Simulation summary

[r²SCAN] hexagonal NdRh6Ge4 [P-6m2], at a pressure of 16 GPa: lattice constant a = 7.001 Å, lattice constant c = 3.772 Å, density = 10.91 g/cm³, mean distance to the nearest neighbour = 2.477 Å, shortest distance from Ge to its first shell of neighbours = 2.418 Å, longest distance from Ge to its first shell of neighbours = 2.490 Å; vs expt.: NdRh6Ge4 (P-6m2) at ambient pressure: a = 7.144 Å (single crystal, single-crystal X-ray diffraction)
[r²SCAN] monoclinic YScTe4 [C2/c]: lattice constant a = 7.058 Å, lattice constant b = 14.29 Å, lattice constant c = 7.522 Å, density = 5.996 g/cm³, mean distance to the nearest neighbour = 2.942 Å, β of the conventional cell = 109.8 °
[r²SCAN] GeSnC [Fdd2]: lattice constant a = 5.099 Å, lattice constant b = 5.101 Å, lattice constant c = 17.05 Å, density = 6.091 g/cm³, mean distance to the nearest neighbour = 2.119 Å
[HSE] triclinic Ag4B4TeSSe6 [P1]: lattice constant a = 5.694 Å, lattice constant b = 6.009 Å, lattice constant c = 10.49 Å, density = 5.999 g/cm³, mean distance to the nearest neighbour = 2.196 Å
[HSE] tetragonal BeCdSe2 [I-42d]: lattice constant a = 5.720 Å, lattice constant c = 10.81 Å, density = 5.246 g/cm³, mean distance to the nearest neighbour = 2.348 Å
[HSE06+D3] rhombohedral ScSiSe3 [R-3], +1.5% (0001) biaxial strain: lattice constant a = 6.570 Å, lattice constant c = 20.39 Å, density = 4.051 g/cm³, mean distance to the nearest neighbour = 2.372 Å, shortest distance from Se to its first shell of neighbours = 2.289 Å, longest distance from Se to its first shell of neighbours = 2.289 Å
[HSE] tetragonal Ba2Sc2O5 [P4/mmm], at a pressure of 9 GPa: lattice constant a = 4.069 Å, lattice constant c = 7.954 Å, density = 5.607 g/cm³, mean distance to the nearest neighbour = 2.176 Å, shortest distance from O to its first shell of neighbours = 1.934 Å, longest distance from O to its first shell of neighbours = 2.057 Å
[r²SCAN] In2PSb [P-4m2], at 6 GPa: lattice constant a = 5.369 Å, lattice constant c = 3.107 Å, density = 7.088 g/cm³, mean distance to the nearest neighbour = 2.766 Å, shortest distance from In to its first shell of neighbours = 2.711 Å, longest distance from In to its first shell of neighbours = 3.306 Å
[r²SCAN] monoclinic Zr4Ti4CuAg3 [Cm], +3% (010) biaxial strain: lattice constant a = 9.106 Å, lattice constant b = 8.524 Å, lattice constant c = 6.348 Å, density = 6.812 g/cm³, mean distance to the nearest neighbour = 2.804 Å, shortest distance from Zr to its first shell of neighbours = 2.916 Å
[HSE] trigonal ZnHfN2 [P3m1]: lattice constant a = 3.249 Å, lattice constant c = 5.296 Å, density = 9.326 g/cm³, mean distance to the nearest neighbour = 2.034 Å
[rev-vdW-DF2] trigonal HfZrRu2N4 [P3m1]: lattice constant a = 3.181 Å, lattice constant c = 11.77 Å, density = 8.499 g/cm³, mean distance to the nearest neighbour = 2.044 Å
[HSE] tetragonal MgC2 [P42/mnm], -0.8% (001) biaxial strain: lattice constant a = 3.894 Å, lattice constant c = 4.970 Å, density = 2.129 g/cm³, mean distance to the nearest neighbour = 1.539 Å, shortest distance from Mg to its first shell of neighbours = 2.133 Å, longest distance from Mg to its first shell of neighbours = 2.133 Å; vs expt.: unstrained MgC2 (P42/mnm): a = 3.934, c = 5.021 Å (powder, diffraction); unstrained MgC2 (tetragonal, P42/mnm): density = 2.07 g/cm³
[r2SCAN+rVV10] monoclinic Sn2H2Cl4 [P21/c], +1% (001) biaxial strain: lattice constant a = 7.609 Å, lattice constant b = 6.243 Å, lattice constant c = 8.720 Å, density = 3.194 g/cm³, mean distance to the nearest neighbour = 2.023 Å, shortest distance from Cl to its first shell of neighbours = 2.334 Å
[r2SCAN+D3(BJ)] SbS [P-3m1]: lattice constant a = 3.953 Å, lattice constant c = 22.71 Å, density = 4.987 g/cm³, mean distance to the nearest neighbour = 2.734 Å, shortest distance from S to its first shell of neighbours = 2.667 Å, longest distance from S to its first shell of neighbours = 2.898 Å
[HSE] rhombohedral MgCd4S3Te2 [R3m], ε_[0001] = +3%, uniaxial: lattice constant a = 4.292 Å, lattice constant c = 54.92 Å, density = 4.693 g/cm³, mean distance to the nearest neighbour = 2.631 Å, shortest distance from S to its first shell of neighbours = 2.563 Å, longest distance from S to its first shell of neighbours = 2.613 Å
[GGA-PBEsol] monoclinic Co2Ni3Pd3 [P2/m], ε_[010] = +1%, uniaxial: lattice constant a = 4.381 Å, lattice constant b = 2.639 Å, lattice constant c = 8.599 Å, density = 10.49 g/cm³, mean distance to the nearest neighbour = 2.513 Å, shortest distance from Ni to its first shell of neighbours = 2.480 Å
[r2SCAN+D3(BJ)] 1T''-VTe2 [C2/m], -1% biaxial strain in the (010) plane: lattice constant a = 14.16 Å, lattice constant b = 3.596 Å, lattice constant c = 9.035 Å, density = 7.091 g/cm³, mean distance to the nearest neighbour = 2.612 Å, shortest distance from V to its first shell of neighbours = 2.533 Å
[GGA-PBEsol] tetragonal Ce2PdIn8 [P4/mmm]: lattice constant a = 4.653 Å, lattice constant c = 12.02 Å, density = 8.326 g/cm³, mean distance to the nearest neighbour = 3.021 Å, shortest distance from In to its first shell of neighbours = 2.769 Å, longest distance from In to its first shell of neighbours = 3.290 Å; vs expt.: a = 4.695, c = 12.2 Å (tetragonal Ho2CoGa8-type, X-ray powder diffraction)
[r²SCAN] tetragonal Ti3HfCN3 [P4/mmm]: lattice constant a = 4.333 Å, lattice constant c = 4.379 Å, density = 7.596 g/cm³, mean distance to the nearest neighbour = 2.167 Å
[r²SCAN] orthorhombic La4Y4SnGe3O2 [Amm2]: lattice constant a = 6.507 Å, lattice constant b = 6.507 Å, lattice constant c = 16.57 Å, density = 6.059 g/cm³, mean distance to the nearest neighbour = 2.716 Å
[r²SCAN] monoclinic Zr2Ti2C3 [C2/m]: lattice constant a = 10.86 Å, lattice constant b = 3.259 Å, lattice constant c = 5.481 Å, density = 5.553 g/cm³, mean distance to the nearest neighbour = 2.178 Å, β of the conventional cell = 104.4 °
[r2SCAN+rVV10] SrPbZn2O2S2 [P3m1]: lattice constant a = 3.857 Å, lattice constant c = 11.85 Å, density = 5.675 g/cm³, mean distance to the nearest neighbour = 2.148 Å, shortest distance from O to its first shell of neighbours = 1.903 Å, longest distance from O to its first shell of neighbours = 1.921 Å
[HSE] trigonal InAlAs2 [P3m1]: lattice constant a = 4.151 Å, lattice constant c = 6.839 Å, density = 4.745 g/cm³, mean distance to the nearest neighbour = 2.505 Å, shortest distance from As to its first shell of neighbours = 2.457 Å, longest distance from As to its first shell of neighbours = 2.644 Å
[GGA-PBEsol] orthorhombic Co2Pd2Cu3 [Imm2], ε_[100] = +1%, uniaxial: lattice constant a = 2.641 Å, lattice constant b = 3.562 Å, lattice constant c = 18.13 Å, density = 10.15 g/cm³, mean distance to the nearest neighbour = 2.529 Å, shortest distance from Pd to its first shell of neighbours = 2.549 Å
[HSE] trigonal Al3B3N3SbP2 [P31m], +0.75% (0001) biaxial strain: lattice constant a = 5.625 Å, lattice constant c = 5.434 Å, density = 3.782 g/cm³, mean distance to the nearest neighbour = 1.799 Å, shortest distance from B to its first shell of neighbours = 1.597 Å, longest distance from B to its first shell of neighbours = 1.597 Å
[r²SCAN] GaAl3B2N6 [P3m1], at 2.5 GPa: lattice constant a = 2.947 Å, lattice constant c = 14.40 Å, density = 3.930 g/cm³, mean distance to the nearest neighbour = 1.720 Å, shortest distance from N to its first shell of neighbours = 1.510 Å, longest distance from N to its first shell of neighbours = 1.938 Å
[r²SCAN] PbHgS2 [P3m1], at 2 GPa: lattice constant a = 4.149 Å, lattice constant c = 7.822 Å, density = 6.722 g/cm³, mean distance to the nearest neighbour = 2.600 Å, mean distance from the Hg site to its 4 nearest neighbours = 2.542 Å
[GGA-PBEsol] cubic Mn2FeAs [F-43m]: lattice constant a = 5.637 Å, density = 8.925 g/cm³, mean distance to the nearest neighbour = 2.441 Å, shortest distance from As to its first shell of neighbours = 2.441 Å, longest distance from As to its first shell of neighbours = 2.441 Å
[r²SCAN] Bi2Ir2O7 pyrochlore, ε_[111] = -1.6%, uniaxial: lattice constant a = 10.34 Å, density = 10.99 g/cm³, mean distance to the nearest neighbour = 2.072 Å, shortest distance from Ir to its first shell of neighbours = 2.000 Å, longest distance from Ir to its first shell of neighbours = 2.023 Å, mean transverse strain = 0.498 %; vs expt.: unstrained Bi2Ir2O7 (cubic pyrochlore, Fd-3m): a = 10.311 Å (single crystal, 90 K, single-crystal X-ray diffraction)
[HSE06+D3] triclinic C10H6Cl2N2S2 [P-1], at a pressure of 3 GPa: lattice constant a = 5.811 Å, lattice constant b = 6.974 Å, lattice constant c = 12.24 Å, density = 1.992 g/cm³, mean distance to the nearest neighbour = 1.294 Å, shortest distance from N to its first shell of neighbours = 1.291 Å
[GGA-PBEsol] tetragonal Nb8V [I4/mmm]: lattice constant a = 9.725 Å, lattice constant c = 3.235 Å, density = 8.621 g/cm³, mean distance to the nearest neighbour = 2.770 Å
[r²SCAN] trigonal Ga6P3AsSb2 [P3m1]: lattice constant a = 4.044 Å, lattice constant c = 19.85 Å, density = 4.900 g/cm³, mean distance to the nearest neighbour = 2.423 Å